DFT results

orthorhombic Ni1 Ru1 Si2 (Pmn2₁, No. 31) by r²SCAN -> mean atomic volume 12.8 Å3/atom
rock-salt stannous telluride by PET-MAD-S 1.6 (machine-learned potential) -> mean atomic volume 32.6 Å3/atom [expt.: volume 31.45 Å³/atom (diffraction)]
AlTaO4 (Pbcn) by PET-MAD-S 1.6 (machine-learned potential) -> mean atomic volume 10.0 Å3/atom [expt.: volume 10.06 Å³/atom (diffraction)]
GaPN2O (Cm) by SevenNet-l3i5 (machine-learned potential) -> mean atomic volume 12.1 Å3/atom
CrB-type calcium monosilicide (Cmcm, No. 63) by PET-MAD-S 1.6 (machine-learned potential) -> mean atomic volume 23.8 Å3/atom [expt.: volume 24.22 Å³/atom (diffraction)]
tetragonal La1 Ni1 Si1 (I4₁md, No. 109) by PET-OMAD-S (machine-learned potential) -> mean atomic volume 19.7 Å3/atom
tetragonal ordered Al₀.₅Ga₀.₅Sb (P4̄m2, No. 115) by SevenNet-l3i5 (machine-learned potential) -> mean atomic volume 29.9 Å3/atom
rhombohedral Hg1 Pb1 S1 Te1 (R3m, No. 160) by PET-MAD-S 1.6 (machine-learned potential) -> mean atomic volume 33.1 Å3/atom